DFT results

At the PBE level, CaB$_{6}$ (Pm-3m) (remark: doubtful: differences from other cells or methods may come from unequal k-meshes, smearings or other settings) shows a lowest optical-branch frequency at the BZ center (negative for an imaginary mode) of 119.0 1/cm.

At the GFN1-xTB (tight binding) level, GeBi$_{4}$Te$_{7}$ (P-3m1) ((0001) in-plane biaxial strain of +2%) shows a ΔE vs. the undeformed cell of 3.490 meV/atom and a direction-averaged in-plane stress σ$_{ip}$ (positive for tension) of 0.955 GPa.

At the PBEsol level, MgZn5S6 (P3m1) shows a computed direct band gap of 2.145 eV.

At the PBE0@PBE level, ordered Mg$_{0.5}$Zn$_{0.5}$O (R-3m) shows a computed band gap of 5.47 eV. When Mg0.5Zn0.5O (alloy, P63mc) is measured, the band gap is 4.5 eV (film).

At the PET-OMat-S+D3(BJ) (machine-learned potential) level, VTaO4 (R-3m) (on the lattice of LuTaO4) shows a lowest optical-branch frequency at the BZ center (negative for an imaginary mode) of -62.98 1/cm.

According to PBEsol0, ordered HgS$_{0.5}$Te$_{0.5}$ (P-4m2) (uniaxial strain ε = +1% along [001]) has a computed direct band gap of 0.572 eV.

According to PET-OMat-S (machine-learned potential), 51R-SiC ((0001) in-plane biaxial strain of +0.8%) has a ΔE vs. the undeformed cell of 2.326 meV/atom and a direction-averaged in-plane stress σ$_{ip}$ (positive for tension) of 4.389 GPa.

According to PBE+rVV10L, Al$_{5}$InGa$_{2}$Sb$_{2}$As$_{6}$ (Pm) (uniaxial strain ε = +2% along [010]) has a computed direct band gap of 0.527 eV.

At the PBE+U level, EuPbSiO$_{4}$ (P2$_{1}$2$_{1}$2$_{1}$) shows a largest atomic spin magnetic moment of 6.730 μB.

At the WC level, a sheet of BP shows a mean 2D Young's modulus of 128.7 N/m.

According to PBEsol, TiNiSi$_{4}$ (Amm2) (remark: doubtful: the average over energy may be far from the value at the Fermi level itself, and can even change the other way) has a N(E) within ~0.2 eV of E$_{F}$ of 0.556 states/eV per atom.

At the r²SCAN level, ordered MoSe$_{1.5}$Te$_{0.5}$ (P3m1) shows an effective mass of electrons of 0.53 mₑ.

At the PBE+D3(BJ) level, As$_{2}$Te$_{3}$ (C2/m) (uniaxial strain ε = +0.8% along [100]) (remark: without LO-TO splitting) shows an ω$_{max}$(Γ) of 191 1/cm. Experiment gives unstrained As2Te3 (alpha, monoclinic, C2/m) a highest zone-centre phonon of 200 cm⁻¹ (powder, 300 K, Raman spectroscopy).

According to LDA, Pb$_{3}$ZrTi$_{2}$O$_{9}$ (Pmm2) ((010) in-plane biaxial strain of +1%) (remark: doubtful) has an effective mass of electrons of 1.02 mₑ.

According to PBEsol, MgCu2 (Fd-3m) (at 15 GPa) has a N(E) within ~0.2 eV of E$_{F}$ of 0.406 states/eV per atom and a m.p. of 1469 K. As measured, MgCu2 (Fd-3m) at ambient pressure has a melting point of 819 °C (thermal analysis).

According to HSE06, TiSe2 (P42/nmc) has a computed direct band gap of 0.535 eV. Measurements on TiSe2 (P-3c1) find a band gap of 0.11 eV (film, 2 layers, 10 K, ARPES).